Relaxed structures from a DFT study of Mo on Ga's site in GaSb (F-43m)

They can include metastable forms and reference structures, such as a clean host or a free molecule. Learned potentials proposed many of the starting structures, and made any amorphous part.

A periodic cell (Ga63MoSb64, atomic moments summing to 2.4 μB), relaxed in r2SCAN+rVV10:
128
Lattice="-12.2093 0 12.2093 0 12.2093 12.2093 -12.2093 12.2093 0" pbc="T T T"
Ga -6.098 6.1 0.002
Ga -9.161 6.113 3.049
Ga -3.053 0.015 3.054
Ga -6.107 3.058 3.05
Ga -12.213 9.165 3.062
Ga -6.1 9.155 3.053
Ga -9.082 12.202 3.129
Ga -12.194 15.249 3.058
Sb -4.578 4.582 4.578
Sb -7.631 7.636 4.578
Sb -10.677 10.685 4.582
Sb -13.731 13.736 4.583
Ga -6.104 0.011 6.105
Ga -9.16 3.059 6.103
Ga -3.05 3.057 6.105
Ga -12.209 6.101 6.111
Ga -6.105 6.108 6.104
Ga -0.001 6.103 6.101
Ga -15.256 9.158 6.109
Ga -9.158 9.154 6.109
Ga -3.054 9.153 6.097
Ga -12.204 12.207 6.107
Ga -6.103 12.207 6.107
Sb -7.632 4.582 7.632
Sb -10.682 7.628 7.634
Sb -4.579 7.635 7.63
Sb -13.731 10.687 7.635
Sb -7.629 10.686 7.627
Sb -16.786 13.741 7.633
Sb -10.679 13.741 7.629
Sb -13.733 16.793 7.633
Ga -3.124 12.203 9.085
Ga -9.156 0.015 9.155
Ga -6.105 3.057 9.16
Ga -15.263 6.106 9.155
Ga -9.168 6.091 9.166
Ga -3.05 6.111 9.159
Ga -18.311 9.159 9.164
Ga -12.207 9.154 9.159
Ga -6.114 9.152 9.154
Ga -15.259 12.211 9.16
Ga -9.154 12.211 9.155
Ga -12.206 15.263 9.158
Ga -9.161 18.324 9.163
Sb -10.693 4.555 10.693
Sb -13.735 7.63 10.684
Sb -7.636 7.627 10.682
Sb -16.784 10.688 10.688
Sb -10.681 10.687 10.682
Sb -4.585 10.683 10.672
Sb -19.836 13.735 10.688
Sb -13.734 13.741 10.685
Sb -7.629 13.74 10.681
Sb -16.785 16.792 10.685
Sb -10.685 16.795 10.686
Sb -13.736 19.852 10.683
Mo -12.207 0.1 12.213
Ga -12.209 6.099 12.21
Ga -6.109 6.103 12.207
Ga -21.36 9.166 12.206
Ga -15.26 9.154 12.212
Ga -9.159 9.155 12.208
Ga -3.054 9.172 12.207
Ga -18.313 12.206 12.216
Ga -12.209 12.209 12.21
Ga -6.104 12.208 12.204
Ga -21.365 15.246 12.224
Ga -3.054 15.247 12.196
Ga -15.261 15.263 12.213
Ga -9.157 15.264 12.207
Ga -12.208 18.326 12.211
Sb -13.725 4.555 13.727
Sb -16.785 7.628 13.738
Sb -10.683 7.63 13.737
Sb -19.838 10.684 13.743
Sb -13.737 10.687 13.738
Sb -7.633 10.688 13.731
Sb -16.79 13.74 13.74
Sb -10.684 13.741 13.734
Sb -4.583 13.738 13.734
Sb -19.84 16.787 13.739
Sb -13.733 16.795 13.733
Sb -7.634 16.794 13.735
Sb -16.79 19.842 13.728
Sb -10.683 19.858 13.736
Sb -13.717 22.911 13.725
Sb -22.809 13.692 13.824
Ga -15.252 6.091 15.252
Ga -12.211 9.155 15.261
Ga -6.105 9.161 15.255
Ga -15.265 12.211 15.265
Ga -9.159 12.211 15.26
Ga -18.309 15.268 15.269
Ga -12.212 15.264 15.262
Ga -21.362 18.316 15.266
Ga -15.256 18.324 15.257
Sb -13.737 7.627 16.784
Sb -16.792 10.687 16.79
Sb -10.687 10.687 16.786
Sb -13.739 13.74 16.79
Sb -7.633 13.741 16.787
Sb -19.803 13.751 16.825
Sb -22.889 16.788 16.79
Sb -16.779 16.801 16.784
Sb -10.684 16.794 16.785
Sb -19.836 19.847 16.791
Sb -13.731 19.837 16.797
Sb -16.787 22.892 16.79
Ga -9.162 9.159 18.313
Ga -12.215 12.208 18.313
Ga -21.359 15.268 18.32
Ga -15.265 15.267 18.312
Ga -18.313 18.313 18.315
Sb -13.745 10.684 19.834
Sb -10.686 13.738 19.835
Sb -16.82 13.751 19.808
Sb -19.844 16.801 19.85
Sb -13.74 16.789 19.841
Sb -22.9 19.842 19.838
Sb -16.791 19.845 19.839
Sb -19.838 22.892 19.84
Ga -12.21 9.17 21.363
Ga -18.315 15.266 21.364
Ga -12.223 15.251 21.36
Sb -13.815 13.697 22.806
Sb -16.785 16.787 22.889
Sb -19.832 19.837 22.897
Sb -22.906 22.912 22.909

A periodic cell (Ga63MoSb64, charge +1, atomic moments summing to 1.8 μB), relaxed in r2SCAN+rVV10 with forces of up to 0.12 eV/Å left:
128
Lattice="-12.2093 0 12.2093 0 12.2093 12.2093 -12.2093 12.2093 0" pbc="T T T"
Ga -3.073 3.078 0.029
Ga -6.107 6.109 0.014
Ga -9.14 9.14 0.024
Ga -3.068 0.023 3.071
Ga -6.106 3.06 3.061
Ga -0.024 3.076 3.075
Ga -9.152 6.104 3.058
Ga -3.059 6.111 3.061
Ga -12.19 9.14 3.072
Ga -6.1 9.154 3.058
Ga -9.133 12.182 3.078
Sb -4.58 4.582 4.582
Sb -7.631 7.633 4.579
Sb -10.684 10.681 4.59
Sb -13.735 13.736 4.589
Ga -6.104 0.011 6.107
Ga -9.15 3.06 6.105
Ga -3.058 3.059 6.108
Ga -12.196 6.108 6.105
Ga -6.104 6.112 6.106
Ga -0.011 6.108 6.108
Ga -15.26 9.162 6.111
Ga -9.153 9.155 6.11
Ga -3.055 9.154 6.103
Ga -12.208 12.212 6.114
Ga -6.105 12.197 6.106
Ga -9.159 15.261 6.11
Sb -7.628 4.582 7.629
Sb -10.683 7.633 7.635
Sb -4.577 7.633 7.632
Sb -13.735 10.684 7.634
Sb -7.632 10.684 7.634
Sb -16.785 13.737 7.634
Sb -10.682 13.736 7.635
Sb -13.735 16.786 7.633
Ga -9.138 0.026 9.141
Ga -12.182 3.077 9.137
Ga -0.018 9.141 9.141
Ga -3.073 12.182 9.137
Ga -6.102 3.06 9.151
Ga -15.258 6.109 9.162
Ga -9.15 6.11 9.152
Ga -3.056 6.104 9.154
Ga -18.309 9.162 9.161
Ga -12.209 9.162 9.161
Ga -6.108 9.154 9.155
Ga -15.259 12.213 9.161
Ga -9.158 12.212 9.161
Ga -12.21 15.263 9.16
Ga -6.106 15.261 9.162
Ga -9.156 18.308 9.159
Sb -10.682 4.592 10.685
Sb -13.735 7.635 10.683
Sb -7.633 7.633 10.684
Sb -16.784 10.684 10.684
Sb -10.682 10.684 10.684
Sb -4.587 10.682 10.686
Sb -19.828 13.736 10.684
Sb -13.733 13.734 10.685
Sb -7.633 13.736 10.684
Sb -16.786 16.787 10.684
Sb -10.682 16.785 10.684
Sb -13.734 19.833 10.684
Mo -12.214 0.052 12.207
Ga -9.134 3.076 12.186
Ga -12.209 6.118 12.211
Ga -6.103 6.109 12.2
Ga -3.068 9.141 12.191
Ga -15.259 9.162 12.211
Ga -9.158 9.162 12.21
Ga -18.304 12.212 12.213
Ga -12.209 12.209 12.21
Ga -6.113 12.212 12.21
Ga -15.259 15.263 12.209
Ga -9.158 15.262 12.212
Ga -12.209 18.307 12.211
Sb -13.734 4.594 13.738
Sb -16.784 7.634 13.736
Sb -10.681 7.636 13.737
Sb -19.83 10.681 13.736
Sb -13.734 10.684 13.736
Sb -7.633 10.683 13.737
Sb -16.782 13.736 13.737
Sb -10.684 13.734 13.735
Sb -4.588 13.735 13.737
Sb -19.833 16.795 13.74
Sb -13.735 16.785 13.737
Sb -7.632 16.785 13.737
Sb -16.788 19.838 13.742
Sb -10.684 19.832 13.737
Sb -13.735 22.89 13.74
Sb -22.862 13.761 13.767
Ga -9.159 6.109 15.26
Ga -12.21 9.162 15.262
Ga -6.107 9.162 15.26
Ga -15.258 12.212 15.262
Ga -9.159 12.214 15.261
Ga -18.31 15.261 15.26
Ga -12.208 15.262 15.262
Ga -15.262 18.309 15.263
Sb -13.734 7.633 16.786
Sb -16.784 10.684 16.787
Sb -10.681 10.683 16.786
Sb -19.834 13.741 16.795
Sb -13.734 13.737 16.787
Sb -7.632 13.737 16.787
Sb -22.888 16.795 16.795
Sb -16.788 16.786 16.791
Sb -10.682 16.785 16.787
Sb -19.837 19.839 16.789
Sb -13.743 19.836 16.793
Sb -16.79 22.891 16.792
Ga -9.157 9.162 18.312
Ga -12.21 12.211 18.306
Ga -15.258 15.261 18.314
Ga -18.313 18.315 18.315
Sb -13.733 10.682 19.832
Sb -16.793 13.739 19.835
Sb -10.683 13.735 19.83
Sb -19.837 16.786 19.84
Sb -13.738 16.795 19.835
Sb -22.883 19.837 19.839
Sb -16.788 19.838 19.84
Sb -19.836 22.89 19.838
Sb -13.766 13.767 22.862
Sb -16.794 16.796 22.891
Sb -19.838 19.838 22.887
Sb -22.891 22.895 22.895

A periodic cell (Ga63MoSb64, charge -1), relaxed in r2SCAN+rVV10:
128
Lattice="-12.2093 0 12.2093 0 12.2093 12.2093 -12.2093 12.2093 0" pbc="T T T"
Ga -9.16 6.109 3.05
Sb -4.577 4.579 4.577
Sb -7.631 7.634 4.578
Sb -10.681 10.683 4.575
Sb -13.735 13.737 4.574
Ga -6.105 0 6.105
Ga -12.211 6.106 6.106
Ga -6.104 6.107 6.104
Ga -9.161 9.164 6.102
Ga -12.209 12.211 6.097
Ga -15.257 15.259 6.1
Sb -7.631 4.58 7.631
Sb -10.679 7.631 7.631
Sb -4.578 7.634 7.631
Sb -13.734 10.685 7.628
Sb -7.629 10.682 7.63
Sb -16.788 13.74 7.63
Sb -10.683 13.736 7.628
Sb -13.738 16.789 7.63
Ga -6.11 3.049 9.162
Ga -9.162 6.101 9.163
Ga -3.049 6.11 9.161
Ga -12.211 9.157 9.155
Ga -6.1 9.164 9.162
Ga -15.264 12.209 9.155
Ga -9.155 12.213 9.155
Ga -12.207 15.265 9.155
Sb -10.683 4.574 10.684
Sb -13.734 7.63 10.684
Sb -7.63 7.631 10.68
Sb -16.79 10.685 10.684
Sb -10.682 10.684 10.682
Sb -4.573 10.684 10.683
Sb -19.845 13.737 10.684
Sb -13.736 13.738 10.682
Sb -7.628 13.736 10.683
Sb -16.789 16.79 10.681
Sb -10.683 16.792 10.683
Sb -13.737 19.844 10.681
Mo -12.209 0.008 12.213
Ga -18.313 6.106 12.208
Ga -12.21 6.099 12.21
Ga -6.105 6.107 12.211
Ga -15.264 9.157 12.208
Ga -9.156 9.157 12.211
Ga -18.323 12.21 12.211
Ga -12.21 12.211 12.21
Ga -6.097 12.211 12.209
Ga -21.37 15.259 12.224
Ga -15.264 15.265 12.211
Ga -9.155 15.265 12.207
Ga -12.21 18.323 12.21
Ga -15.256 21.372 12.222
Sb -13.735 4.573 13.736
Sb -16.788 7.631 13.739
Sb -10.684 7.63 13.735
Sb -19.845 10.683 13.737
Sb -13.737 10.683 13.736
Sb -7.628 10.685 13.734
Sb -22.91 13.714 13.716
Sb -16.79 13.736 13.735
Sb -10.682 13.738 13.736
Sb -4.573 13.737 13.735
Sb -19.837 16.791 13.734
Sb -13.735 16.791 13.735
Sb -7.63 16.789 13.738
Sb -16.788 19.84 13.731
Sb -10.681 19.843 13.737
Sb -13.712 22.914 13.714
Ga -15.256 6.101 15.257
Ga -18.318 9.164 15.258
Ga -12.208 9.157 15.264
Ga -21.368 12.223 15.261
Ga -15.264 12.212 15.264
Ga -9.156 12.209 15.264
Ga -24.404 15.258 15.257
Ga -18.317 15.264 15.264
Ga -12.212 15.265 15.264
Ga -6.099 15.258 15.257
Ga -21.366 18.313 15.263
Ga -15.263 18.318 15.263
Ga -18.311 21.366 15.262
Ga -12.22 21.371 15.258
Ga -15.256 24.405 15.257
Sb -13.738 7.632 16.788
Sb -16.788 10.682 16.789
Sb -10.684 10.685 16.791
Sb -19.837 13.732 16.79
Sb -13.735 13.736 16.79
Sb -7.63 13.74 16.788
Sb -22.895 16.791 16.79
Sb -16.787 16.788 16.787
Sb -10.681 16.789 16.789
Sb -19.84 19.842 16.787
Sb -13.731 19.839 16.789
Sb -16.789 22.895 16.79
Ga -12.208 6.107 18.314
Ga -15.257 9.164 18.319
Ga -18.314 12.213 18.315
Ga -12.21 12.211 18.323
Ga -21.365 15.264 18.311
Ga -15.263 15.264 18.317
Ga -9.162 15.258 18.32
Ga -18.314 18.314 18.314
Ga -21.366 21.366 18.317
Ga -15.262 21.366 18.312
Sb -13.736 10.684 19.846
Sb -16.789 13.732 19.839
Sb -10.683 13.736 19.845
Sb -19.841 16.788 19.841
Sb -13.733 16.791 19.838
Sb -22.897 19.839 19.839
Sb -16.788 19.841 19.84
Sb -19.838 22.895 19.838
Ga -15.256 12.224 21.373
Ga -18.311 15.264 21.366
Ga -12.223 15.259 21.371
Ga -21.365 18.319 21.366
Ga -15.263 18.313 21.366
Ga -24.405 21.373 21.374
Ga -18.317 21.366 21.366
Ga -21.372 24.405 21.372
Sb -13.711 13.715 22.915
Sb -16.79 16.791 22.896
Sb -19.839 19.839 22.898
Sb -22.916 22.918 22.919
Ga -15.257 15.258 24.404
Ga -21.372 21.372 24.407

A periodic cell (Ga63MoSb64, charge -2, atomic moments summing to 0.6 μB), relaxed in r2SCAN+rVV10:
128
Lattice="-12.2093 0 12.2093 0 12.2093 12.2093 -12.2093 12.2093 0" pbc="T T T"
Sb -4.574 4.576 4.576
Sb -7.631 7.632 4.577
Sb -10.682 10.681 4.57
Sb -13.735 13.737 4.571
Ga -12.214 6.114 6.1
Ga -6.104 6.105 6.105
Ga -9.163 9.164 6.102
Ga -12.209 12.212 6.095
Ga -15.253 15.259 6.102
Sb -7.631 4.577 7.633
Sb -10.679 7.629 7.63
Sb -4.576 7.632 7.632
Sb -13.733 10.685 7.627
Sb -7.627 10.683 7.628
Sb -16.788 13.738 7.628
Sb -10.683 13.736 7.627
Sb -13.735 16.793 7.63
Ga -9.167 6.095 9.169
Ga -12.213 9.156 9.157
Ga -6.1 9.164 9.165
Ga -15.265 12.21 9.156
Ga -9.154 12.215 9.156
Ga -18.317 15.258 9.165
Ga -12.206 15.27 9.157
Ga -15.251 18.326 9.167
Sb -10.682 4.559 10.685
Sb -13.733 7.624 10.685
Sb -7.628 7.629 10.681
Sb -16.79 10.684 10.684
Sb -10.68 10.682 10.681
Sb -4.569 10.68 10.684
Sb -19.846 13.738 10.682
Sb -13.735 13.739 10.681
Sb -7.625 13.736 10.684
Sb -16.787 16.794 10.681
Sb -10.683 16.796 10.685
Sb -13.733 19.859 10.684
Mo -12.205 0.045 12.205
Ga -18.32 6.115 12.205
Ga -12.21 6.088 12.211
Ga -15.264 9.156 12.209
Ga -9.155 9.156 12.214
Ga -18.325 12.212 12.211
Ga -12.21 12.212 12.211
Ga -6.093 12.213 12.21
Ga -21.367 15.253 12.238
Ga -15.263 15.268 12.213
Ga -9.155 15.269 12.208
Ga -18.31 18.321 12.216
Ga -12.209 18.333 12.21
Ga -15.246 21.387 12.238
Sb -13.732 4.559 13.735
Sb -16.787 7.628 13.738
Sb -10.683 7.624 13.734
Sb -19.847 10.68 13.735
Sb -13.735 10.681 13.736
Sb -7.625 10.685 13.733
Sb -22.901 13.707 13.728
Sb -16.79 13.736 13.735
Sb -10.68 13.738 13.736
Sb -4.57 13.739 13.737
Sb -19.834 16.797 13.733
Sb -13.733 16.796 13.734
Sb -7.629 16.793 13.736
Sb -16.786 19.843 13.731
Sb -10.682 19.858 13.735
Sb -13.69 22.948 13.691
Ga -12.235 21.387 15.246
Ga -15.251 6.095 15.252
Ga -18.317 9.163 15.255
Ga -12.207 9.156 15.266
Ga -21.361 12.222 15.268
Ga -15.264 12.214 15.265
Ga -9.155 12.209 15.265
Ga -24.39 15.255 15.264
Ga -18.316 15.27 15.264
Ga -12.212 15.268 15.264
Ga -6.101 15.259 15.255
Ga -21.362 18.315 15.269
Ga -15.264 18.323 15.265
Ga -9.165 18.325 15.253
Ga -18.31 21.368 15.267
Ga -15.25 24.4 15.251
Sb -13.736 7.628 16.788
Sb -16.79 10.682 16.79
Sb -10.683 10.684 16.791
Sb -19.834 13.738 16.792
Sb -13.733 13.736 16.791
Sb -7.627 13.738 16.789
Sb -22.894 16.797 16.795
Sb -16.785 16.791 16.786
Sb -10.681 16.794 16.787
Sb -19.838 19.844 16.789
Sb -13.731 19.845 16.785
Sb -16.786 22.899 16.787
Ga -15.254 9.164 18.318
Ga -18.314 12.219 18.314
Ga -12.21 12.212 18.326
Ga -21.365 15.272 18.314
Ga -15.262 15.27 18.317
Ga -9.164 15.258 18.318
Ga -24.413 18.322 18.319
Ga -18.314 18.317 18.316
Ga -21.363 21.369 18.321
Ga -15.266 21.369 18.311
Ga -18.314 24.414 18.315
Sb -13.734 10.681 19.849
Sb -16.791 13.738 19.834
Sb -10.68 13.738 19.847
Sb -19.841 16.792 19.843
Sb -13.73 16.798 19.833
Sb -22.894 19.843 19.839
Sb -16.788 19.844 19.839
Sb -19.839 22.899 19.84
Ga -15.266 12.223 21.364
Ga -18.312 15.272 21.367
Ga -12.233 15.256 21.367
Ga -21.365 18.324 21.366
Ga -15.267 18.315 21.364
Ga -24.39 21.384 21.381
Ga -18.319 21.369 21.364
Ga -21.376 24.399 21.377
Sb -13.727 13.711 22.902
Sb -16.795 16.8 22.896
Sb -19.84 19.844 22.895
Sb -22.931 22.942 22.932
Ga -15.263 15.258 24.394
Ga -21.38 21.384 24.392

A periodic cell (Ga63MoSb64, atomic moments summing to 2.4 μB), relaxed in r2SCAN+rVV10:
128
Lattice="-12.2093 0 12.2093 0 12.2093 12.2093 -12.2093 12.2093 0" pbc="T T T"
Ga -6.11 6.111 0.004
Ga -9.153 9.158 0.005
Ga -3.046 6.094 3.048
Ga -3.059 0.001 3.061
Ga -6.103 3.054 3.051
Ga -9.157 6.107 3.053
Ga -12.204 9.153 3.063
Ga -6.1 9.151 3.053
Ga -9.132 12.205 3.079
Ga -12.202 15.273 3.071
Sb -4.578 4.578 4.579
Sb -7.631 7.632 4.579
Sb -10.679 10.681 4.583
Sb -13.731 13.734 4.579
Ga -6.104 0.006 6.105
Ga -9.158 3.054 6.105
Ga -3.051 3.054 6.104
Ga -12.204 6.111 6.1
Ga -6.105 6.107 6.105
Ga -0.004 6.11 6.11
Ga -15.261 9.16 6.105
Ga -9.158 9.152 6.111
Ga -3.052 9.152 6.102
Ga -12.206 12.211 6.106
Ga -6.105 12.204 6.106
Ga -9.156 15.268 6.113
Sb -7.63 4.579 7.631
Sb -10.682 7.626 7.636
Sb -4.578 7.632 7.631
Sb -13.733 10.684 7.632
Sb -7.63 10.682 7.631
Sb -16.786 13.739 7.632
Sb -10.682 13.738 7.633
Sb -13.735 16.789 7.633
Ga -3.077 12.205 9.133
Ga -9.149 0.002 9.15
Ga -6.105 3.054 9.159
Ga -15.265 6.109 9.154
Ga -9.162 6.095 9.165
Ga -3.052 6.107 9.157
Ga -18.315 9.16 9.159
Ga -12.209 9.156 9.159
Ga -6.107 9.154 9.158
Ga -0.003 9.156 9.154
Ga -15.261 12.211 9.158
Ga -9.156 12.21 9.156
Ga -12.208 15.265 9.159
Ga -6.111 15.267 9.158
Ga -9.161 18.32 9.162
Sb -10.687 4.567 10.688
Sb -13.736 7.628 10.683
Sb -7.632 7.628 10.682
Sb -16.787 10.684 10.686
Sb -10.682 10.684 10.682
Sb -4.578 10.682 10.681
Sb -19.839 13.735 10.687
Sb -13.734 13.738 10.684
Sb -7.632 13.737 10.682
Sb -16.785 16.789 10.684
Sb -10.685 16.792 10.685
Sb -13.736 19.843 10.682
Mo -12.22 0.038 12.22
Ga -12.21 6.101 12.21
Ga -6.1 6.111 12.205
Ga -15.261 9.156 12.21
Ga -9.158 9.157 12.209
Ga -3.06 9.151 12.206
Ga -18.314 12.21 12.214
Ga -12.21 12.211 12.21
Ga -6.105 12.211 12.206
Ga -21.345 15.278 12.215
Ga -15.261 15.265 12.211
Ga -9.158 15.265 12.208
Ga -3.068 15.272 12.203
Ga -12.209 18.322 12.211
Sb -13.73 4.565 13.731
Sb -16.783 7.626 13.736
Sb -10.682 7.627 13.736
Sb -19.837 10.681 13.74
Sb -13.736 10.684 13.736
Sb -7.63 10.684 13.732
Sb -16.786 13.737 13.736
Sb -10.683 13.738 13.735
Sb -4.577 13.734 13.732
Sb -19.823 16.803 13.742
Sb -13.733 16.792 13.733
Sb -7.632 16.789 13.735
Sb -16.789 19.838 13.735
Sb -10.681 19.844 13.737
Sb -13.743 22.879 13.745
Sb -22.852 13.758 13.766
Ga -12.21 9.156 15.261
Ga -6.104 9.159 15.261
Ga -15.263 12.21 15.263
Ga -9.158 12.21 15.261
Ga -18.306 15.268 15.262
Ga -12.211 15.265 15.261
Ga -21.362 18.318 15.265
Ga -15.258 18.319 15.258
Sb -13.736 7.627 16.785
Sb -16.788 10.681 16.789
Sb -10.686 10.684 16.788
Sb -19.826 13.746 16.8
Sb -13.736 13.737 16.785
Sb -7.632 13.738 16.786
Sb -22.885 16.801 16.802
Sb -16.784 16.794 16.785
Sb -10.683 16.789 16.786
Sb -19.837 19.845 16.791
Sb -13.735 19.839 16.79
Sb -16.793 22.891 16.794
Ga -9.159 9.159 18.316
Ga -12.214 12.211 18.315
Ga -15.261 15.268 18.307
Ga -18.314 18.315 18.314
Sb -13.738 10.681 19.84
Sb -16.799 13.746 19.828
Sb -10.685 13.735 19.84
Sb -19.842 16.795 19.845
Sb -13.741 16.803 19.824
Sb -22.894 19.842 19.841
Sb -16.791 19.844 19.838
Sb -19.836 22.893 19.836
Ga -12.213 15.278 21.345
Sb -13.764 13.758 22.852
Sb -16.8 16.802 22.887
Sb -19.841 19.843 22.894
Sb -22.891 22.897 22.892

A periodic cell (Ga26MoSb27, charge +1, net moment 2 μB), relaxed in HSE06:
54
Lattice="9.157 0 -9.157 0 9.157 -9.157 9.157 9.157 0" pbc="T T T"
Sb 10.629 10.66 -16.849
Sb 13.717 13.716 -16.787
Sb 16.722 16.743 -16.721
Ga 12.203 9.182 -15.269
Sb 10.683 13.718 -13.753
Sb 10.692 7.652 -13.733
Sb 7.641 10.693 -13.718
Sb 13.733 10.707 -13.737
Sb 16.787 13.721 -13.72
Sb 13.734 16.78 -13.735
Ga 6.113 6.107 -12.199
Ga 9.16 9.154 -12.201
Ga 15.263 9.182 -12.205
Ga 12.201 12.209 -12.201
Sb 10.687 4.601 -10.686
Sb 7.635 7.635 -10.68
Sb 13.733 7.65 -10.69
Sb 4.601 10.693 -10.676
Sb 10.682 10.686 -10.681
Sb 7.641 13.74 -10.675
Sb 13.749 13.72 -10.682
Sb 10.755 16.744 -10.741
Sb 16.826 10.682 -10.636
Ga 9.158 6.109 -9.155
Ga 6.115 9.154 -9.153
Ga 12.201 9.153 -9.159
Ga 9.158 12.202 -9.155
Mo 9.14 18.162 -9.171
Ga 6.106 3.062 -9.115
Ga 3.09 6.088 -9.118
Sb 7.629 4.601 -7.623
Sb 10.68 7.635 -7.632
Sb 4.585 7.651 -7.619
Sb 7.634 10.686 -7.63
Sb 13.713 10.691 -7.635
Sb 10.675 13.736 -7.635
Ga 6.076 0.062 -6.073
Ga 3.049 3.07 -6.102
Ga 9.133 3.052 -6.116
Ga 0.03 6.089 -6.067
Ga 6.101 6.118 -6.091
Ga 12.201 6.104 -6.113
Ga 9.155 9.153 -6.109
Ga 6.113 12.209 -6.111
Sb 4.58 4.585 -4.577
Sb 7.626 7.65 -4.574
Sb 10.675 10.691 -4.594
Ga 3.084 0.063 -3.079
Ga 3.062 6.117 -3.059
Ga 9.137 6.088 -3.084
Ga 0.032 3.06 -3.045
Ga 6.112 3.071 -3.049
Ga 3.045 3.054 -0.033
Ga 6.07 6.085 -0.028

A periodic cell (Ga26MoSb27, charge -1), relaxed in HSE06:
54
Lattice="9.157 0 -9.157 0 9.157 -9.157 9.157 9.157 0" pbc="T T T"
Ga 12.205 12.208 -18.289
Ga 15.278 15.273 -18.29
Sb 10.673 10.667 -16.796
Sb 13.738 13.742 -16.792
Sb 16.824 16.805 -16.805
Ga 9.153 6.113 -15.258
Ga 6.128 9.15 -15.272
Ga 12.221 9.197 -15.251
Ga 9.185 12.21 -15.265
Ga 15.27 12.225 -15.254
Ga 12.223 15.266 -15.248
Sb 10.698 7.643 -13.739
Sb 7.637 10.698 -13.74
Sb 13.749 10.708 -13.721
Sb 10.68 13.744 -13.731
Sb 16.807 13.74 -13.722
Sb 13.74 16.824 -13.729
Ga 9.148 3.051 -12.187
Ga 6.101 6.109 -12.211
Ga 12.217 6.122 -12.199
Ga 3.041 9.15 -12.184
Ga 9.161 9.161 -12.216
Ga 15.276 9.195 -12.192
Ga 6.115 12.213 -12.2
Ga 12.215 12.225 -12.2
Ga 9.182 15.272 -12.193
Sb 10.697 4.587 -10.681
Sb 7.634 7.637 -10.68
Sb 13.754 7.642 -10.678
Sb 4.577 10.698 -10.677
Sb 10.688 10.688 -10.679
Sb 7.635 13.748 -10.679
Sb 13.748 13.739 -10.662
Sb 16.824 10.665 -10.647
Sb 10.666 16.805 -10.645
Ga 6.125 3.049 -9.163
Ga 3.054 6.113 -9.159
Ga 9.161 6.101 -9.152
Ga 6.099 9.161 -9.152
Ga 9.163 12.219 -9.15
Mo 0.01 9.146 -9.145
Ga 12.224 9.161 -9.149
Sb 7.632 4.586 -7.616
Sb 4.576 7.642 -7.616
Sb 10.688 7.636 -7.624
Sb 7.635 10.689 -7.625
Sb 13.748 10.695 -7.623
Sb 10.692 13.744 -7.62
Ga 3.06 3.056 -6.096
Ga 6.117 6.123 -6.095
Ga 9.164 9.162 -6.088
Sb 4.587 4.592 -4.57
Sb 7.635 7.643 -4.557
Sb 10.689 10.696 -4.563

A periodic cell (Ga26MoSb27, charge -2, net moment 1 μB), relaxed in HSE06 with forces of up to 0.12 eV/Å left:
54
Lattice="9.157 0 -9.157 0 9.157 -9.157 9.157 9.157 0" pbc="T T T"
Ga 12.221 12.209 -18.264
Ga 15.31 15.296 -18.264
Sb 16.911 16.879 -16.913
Sb 13.746 13.765 -16.79
Sb 10.752 10.682 -16.707
Ga 15.261 12.234 -15.251
Ga 18.27 15.298 -15.305
Ga 15.322 18.265 -15.317
Ga 12.245 9.159 -15.223
Ga 9.201 12.213 -15.243
Ga 12.236 15.276 -15.237
Sb 7.626 10.691 -13.75
Sb 10.681 7.622 -13.744
Sb 13.737 10.705 -13.732
Sb 10.684 13.766 -13.724
Sb 16.802 13.763 -13.733
Sb 13.74 16.858 -13.73
Ga 12.201 6.107 -12.191
Ga 9.162 9.165 -12.22
Ga 15.235 9.168 -12.236
Ga 6.113 12.201 -12.197
Ga 12.219 12.234 -12.208
Ga 18.269 12.195 -12.202
Ga 9.205 15.293 -12.165
Ga 15.243 15.273 -12.223
Ga 12.151 18.265 -12.149
Sb 10.683 4.557 -10.678
Sb 7.631 7.636 -10.682
Sb 13.756 7.624 -10.677
Sb 16.759 10.628 -10.719
Sb 4.56 10.689 -10.684
Sb 10.69 10.694 -10.679
Sb 7.627 13.758 -10.687
Sb 13.735 13.762 -10.662
Sb 10.552 16.878 -10.565
Ga 9.161 6.095 -9.152
Ga 6.093 9.164 -9.151
Ga 12.231 9.161 -9.152
Ga 9.161 12.234 -9.152
Ga 15.272 12.191 -9.202
Ga 12.159 15.301 -9.198
Mo 9.183 0.185 -9.131
Sb 7.634 4.557 -7.63
Sb 4.567 7.623 -7.632
Sb 10.689 7.636 -7.622
Sb 7.633 10.694 -7.622
Sb 13.757 10.693 -7.622
Sb 10.693 13.756 -7.618
Ga 3.055 3.049 -6.103
Ga 6.12 6.107 -6.113
Ga 9.161 9.163 -6.081
Sb 4.584 4.586 -4.571
Sb 7.635 7.623 -4.559
Sb 10.693 10.695 -4.556
